Computed values

Within revPBE, the SiHfO₄ (100) surface (P4/nbm) (5.0-Å-thick slab) is found to have a theoretical smallest direct gap of 4.628 eV. Within DFT (LDA), Ba₂PdO₃ (Immm) is found to have a density of states within about 0.4 eV of the Fermi level of 0.234 states/eV per atom. The (11-20) surface of PdAuCuSn2 (P3m1) (8.9 Å film) was studied in DFT-PBEsol, where its density of states within about 0.2 eV of the Fermi level equals 0.463 states/eV per atom. Ni₃Ga₄ (C2/m) was studied in DFT-PBE, where its density of states within about 0.2 eV of the Fermi level equals 0.474 states/eV per atom. Within DFT-PBEsol, Hf2Zr3N5 (R-3m) is found to have a formation energy of -1.97 eV/atom. Sb substituting for S in chalcopyrite LiInS2 (I-42d) (6.25% Sb) was studied in HSE06@PBE (remark: doubtful), where its theoretical widest gap near the Fermi level equals 1.025 eV. In the lab, undoped LiInS2 (orthorhombic wurtzite-type (beta-NaFeO2 type), Pna21) shows a band gap of 3.72 eV (single crystal, 80 K, optical absorption edge). Within PET-MAD-S 1.6 (machine-learned potential), Ta₃Mo (Fm3̄m) is found to have a formation energy of -0.07 eV/atom. Within TPSS, the (110) surface of 3C-SiC (F-43m) (13.9 Å film, hydrogen-capped) is found to have an electron affinity of 3.45 eV. the chalcopyrite zinc tin antimonide (110) surface (4.4-Å-thick slab) was studied in DFT-PBEsol, where its surface energy equals 0.47 J/m2. Br substituting for P in Nb2CP (P63/mmc) (1 in 8) was studied in DFT-PBEsol, where its substitution energy equals 2.12 eV. the MnP-type platinum monogermanide (001) surface (12.3-Å-thick slab) was studied in SevenNet-l3i5 (machine-learned potential), where its surface energy equals 0.90 J/m2. The (11-20) surface of Ga2PAs (P3m1) (7.8 Å film) was studied in DFT-PBEsol, where its surface energy equals 0.66 J/m2. Within DFT-PBE, the (100) surface of TiNb (Cmmm) (8.2 Å film) is found to have a density of states within about 0.2 eV of the Fermi level of 1.358 states/eV per atom. Within DFT (LDA), the (100) surface of FeAsS (P21/c) (10.4 Å film) (remark: doubtful) is found to have an electron affinity of 5.00 eV. The (11-20) surface of ScInGaN3 (P3m1) (4.8 Å film) was studied in RPBE (remark: doubtful: it includes the strain energy of another functional's geometry), where its surface energy equals 1.84 J/m2. Within DFT-PBE, CuSn₄ (Ccce) is found to have a density of states within about 0.4 eV of the Fermi level of 0.431 states/eV per atom. Within DFT-r2SCAN, a Liᵢ (q = 0) center in CuAlTi₂O₆ (R3) (40-atom supercell, referenced to the pure elements) is found to have a formation energy of 0.09 eV. A V_Pd (q = 0) center in CoPd (R3̄m) (cobalt-rich, 32 atoms/cell) was studied in MACE-MPA-0 (machine-learned potential), where its formation energy equals 1.77 eV. HfZr₂TiO₈ (Pm) was studied in DFT-r2SCAN, where its theoretical widest gap near the Fermi level equals 2.730 eV and its theoretical gap between filled and empty levels equals 2.730 eV. As substituting for Te (site 6 of 6) in MgZn5Te6 (P1) (1 in 12) was studied in DFT-PBEsol (remark: doubtful), where its substitution energy equals 1.34 eV. Within DFT-PBE, a Mg_Sn center in SnSi₃Ge₄ (P4̄3m) (substitution level 1/4) (remark: doubtful: the moment doesn't fit the electron count, so bands are partly filled on this k-mesh) is found to have a net spin moment of the cell of 0.889 μB and a largest spin moment on one atom of 0.032 μB. TaNbTe₈ (P422) was studied in DFT-PBE (remark: without LO-TO splitting), where its highest zone-center phonon equals 209 cm-1. Within DFT-PBE, vacancy-ordered double perovskite rubidium hexachloroplatinate is found to have a volume of 29.8 Å³/atom. In the lab, Rb2PtCl6 (Fm-3m) shows a volume of 26.81 Å³/atom (diffraction). A sheet of PdTa2Se5 (Cmcm) (2 layers) was studied in PBE+D3(BJ), where its work function equals 5.02 eV.